Simulation summary

At the optB86b-vdW level, RuRh (P4/mmm) shows a volume per atom of 13.7 Å^3/atom. At the PET-MAD-S 1.6 (machine-learned potential) level, Zr2N2S (P-3m1) (+1% isotropic strain within the (0001) plane) shows a volume per atom of 14.8 Å^3/atom. In the lab, unstrained Zr2N2S (P-3m1) shows a volume of 14.43 Å³/atom (diffraction). According to r²SCAN, Cu3Au-type PtCu3 (at 12 GPa) has a volume per atom of 11.8 Å^3/atom. At the PET-OMat-S (machine-learned potential) level, cubic aluminum antimonide shows a volume per atom of 30.2 Å^3/atom. In experiments on AlSb (F-43m), the volume is 28.86 Å³/atom (diffraction). According to PBEsol, LiPd (P-6m2) has a volume per atom of 13.5 Å^3/atom. As measured, LiPd (P-6m2) has a volume of 13.85 Å³/atom (diffraction). At the PET-OMat-S (machine-learned potential) level, C54-titanium disilicide shows a volume per atom of 14.1 Å^3/atom. Experimentally, it has a volume of 14.14 Å³/atom (diffraction). According to EAM (force field), Al2Ti (Immm) (remark: doubtful: it relaxed to a cell whose proportions differ from the given one's by over 8%) has a volume per atom of 17.3 Å^3/atom. In the lab, Al2Ti (Cmmm) shows a volume of 16.09 Å³/atom (diffraction). At the PET-OMAD-S (machine-learned potential) level, silicon carbide (P3m1) shows a volume per atom of 10.3 Å^3/atom. Measurements on SiC (R3m) find a volume of 10.33 Å³/atom (diffraction). At the GFN1-xTB (tight binding) level, zinc-blende Sn0.5Ge0.5 (+3% isotropic strain within the (001) plane) shows a volume per atom of 28.8 Å^3/atom. At the EAM (force field) level, WMo2 (I4/mmm) shows a volume per atom of 15.8 Å^3/atom. At the PBEsol level, HfTaCN (P3m1) shows a volume per atom of 11.2 Å^3/atom. At the MACE-MPA-0 (machine-learned potential) level, TiTaGe2 (P4/mmm) shows a volume per atom of 16.4 Å^3/atom. According to PBE, rock-salt LiCl (Fm-3m) (+3.6% biaxial strain in the (001) plane) has a volume per atom of 17.8 Å^3/atom. Experimentally, unstrained LiCl (Fm-3m) has a volume of 17.00 Å³/atom (diffraction). At the LDA level, O3-NaTiO2 shows a volume per atom of 10.0 Å^3/atom. According to PBEsol, cubic indium(III) phosphide (F-43m) (at 1 GPa) has a volume per atom of 25.0 Å^3/atom. Measurements on InP (F-43m) at ambient pressure find a volume of 25.27 Å³/atom (diffraction). According to r2SCAN+D3(BJ), InGaAlP3 (P3m1) has a volume per atom of 21.9 Å^3/atom.